1. Al2LaCu (F-43m): GGA-PBEsol volume 19.3 Å³/atom
2. RuCoNiAl3 (P4mm): SOGGA11 volume 12.8 Å³/atom
3. ordered W0.625Mo0.375 (P-4m2): EAM (force field) volume 16.6 Å³/atom
4. AgNCS (P21/m): r2SCAN+D3(BJ) volume 18.2 Å³/atom [experiment: AgNCS (C2/c): volume = 17.71 Å³/atom (diffraction)]